First-principles data

| Crystal | Space group | experiment | Method | Volume [Å³ per atom] |
|---|---|---|---|---|
| beta-tin silicon | No. 141 | Si (Fd-3m): volume = 20.02 Å³/atom (298 K, diffraction) | vdW-DF-cx | 16 |